Computed values

Calculations on Mg3ZnO4 in Pmmm (at 16 GPa) with HSE yield a computed E_gap of 5.4 eV.
Calculations on Zn2SiO4 in Cmmm with optB88-vdW yield a computed E_gap of 1.8 eV. As measured, Zn2SiO4 (willemite, R-3) has a band gap of 5.4 eV.
With DFT-LDA, we obtain for Li2Cd2PBi in R3m a computed E_gap of 0.0 eV.
Calculations on intermetallic HfZrZn in P63/mmc (lattice fixed to that of HfZrAl) with r2SCAN+rVV10 yield a computed E_gap of 0.0 eV.
With PBE0, we obtain for Tl2BiOF5 in I4mm a computed E_gap of 4.4 eV.
With HSE, we obtain for molybdenum germanide (MoGe2) in Fddd (remark: doubtful) a computed E_gap of 0.2 eV. Experimentally, MoGe2 (phase not stated) has a band gap of 0 eV (metallic, no gap).
Calculations on zinc titanium oxide (Zn6TiO8) in Fm-3m (+1.5% uniaxial deformation along [111]) with HISS yield a computed E_gap of 4.3 eV.
Calculations on Rb2I2BrCl in Cm (1 + 1 superlattice) with HSE yield a computed E_gap of 2.9 eV.
With HSE, we obtain for C54 TiSi2 (-1.2% uniaxial deformation along [100]) a computed E_gap of 0.0 eV. When unstrained TiSi2 (Fddd) is measured, the band gap is 0 eV (a metal, no gap).
With r2SCAN+rVV10, we obtain for vanadium tin iodide (VSn2I6) in C2/m a computed E_gap of 1.7 eV.
With HSE, we obtain for Cu2SnTe3 in Imm2 (at 6 GPa) (remark: doubtful) a computed E_gap of 0.3 eV.
With HSE, we obtain for CsRbLi2Hg2Te4 in Cmm2 a computed E_gap of 2.4 eV.